Lu2Hf2O7 (space group C2/m) | r²SCAN | calculated minimum direct band gap with spin-orbit coupling: 4.72 eV
cubic NaCs2SbCl6 | r2SCAN+rVV10 | calculated minimum direct band gap with spin-orbit coupling: 3.45 eV
SnP4O11 (space group P-1) | r²SCAN | calculated minimum direct band gap with spin-orbit coupling: 4.81 eV
KPaTiO5 (space group C2/c) | r²SCAN | calculated minimum direct band gap with spin-orbit coupling: 3.41 eV
HgGa$_{2}$Te$_{3}$Se (space group P1) | r2SCAN+rVV10 | calculated minimum direct band gap with spin-orbit coupling: 0.93 eV
CaPb(BO$_{3}$)$_{2}$ (space group R$\bar{3}$) | r²SCAN | calculated minimum direct band gap with spin-orbit coupling: 3.10 eV
NaAc$_{5}$S$_{8}$ (space group I$\bar{4}$) | r2SCAN+rVV10 | calculated minimum direct band gap with spin-orbit coupling: 2.58 eV
CH$_{6}$GeI$_{3}$N$_{3}$ (space group P2$_{1}$/c) | r2SCAN+rVV10 | calculated minimum direct band gap with spin-orbit coupling: 2.77 eV
Sr$_{2}$PbF$_{6}$ (space group Immm) | r²SCAN | calculated minimum direct band gap with spin-orbit coupling: 5.28 eV
Ac$_{2}$Ta$_{2}$O$_{7}$Cl$_{2}$ (space group C2/m) | r²SCAN | calculated minimum direct band gap with spin-orbit coupling: 3.51 eV
Na$_{4}$WO$_{5}$ (space group P$\bar{1}$) | r²SCAN | calculated minimum direct band gap with spin-orbit coupling: 3.88 eV
CsKHgBr$_{4}$ (space group P2$_{1}$/m) | r2SCAN+rVV10 | calculated minimum direct band gap with spin-orbit coupling: 2.67 eV
CsTaTeO$_{6}$ (space group P312) | r²SCAN | calculated minimum direct band gap with spin-orbit coupling: 2.78 eV
BVO (space group C2/c) | r²SCAN | calculated minimum direct band gap with spin-orbit coupling: 3.27 eV
Sn6Br5Cl7 (space group Amm2) | r2SCAN+rVV10 | calculated minimum direct band gap with spin-orbit coupling: 2.22 eV
PdC$_{10}$N$_{2}$H$_{8}$I$_{2}$Cl$_{2}$ (space group P$\bar{1}$) | r2SCAN+rVV10 | calculated minimum direct band gap with spin-orbit coupling: 2.20 eV
Hf$_{2}$Ni$_{2}$GaSb (space group I$\bar{4}$2d) | r²SCAN | calculated minimum direct band gap with spin-orbit coupling: 0.51 eV
Tl3Pb2NbS6 (space group C2/m) | r2SCAN+rVV10 | calculated minimum direct band gap with spin-orbit coupling: 0.77 eV
Sr$_{2}$ZnSbAs (space group P2$_{1}$/m) | r2SCAN+rVV10 | calculated minimum direct band gap with spin-orbit coupling: 0.79 eV
PbBiF$_{7}$ (space group P2$_{1}$) | r²SCAN | calculated minimum direct band gap with spin-orbit coupling: 2.61 eV
NaTl3Se2 (space group C2/m) | r2SCAN+rVV10 | calculated minimum direct band gap with spin-orbit coupling: 1.21 eV
K$_{2}$TlBSe$_{3}$ (space group P2$_{1}$/m) | r2SCAN+rVV10 | calculated minimum direct band gap with spin-orbit coupling: 2.36 eV
CsSbS6 (space group P21/c) | r2SCAN+rVV10 | calculated minimum direct band gap with spin-orbit coupling: 1.85 eV; vs measured: band gap = 2.25 eV (experimental gap quoted from McCarthy and Kanatzidis)
C12H7F4I2NO (space group P-1) | r2SCAN+rVV10 | calculated minimum direct band gap with spin-orbit coupling: 3.20 eV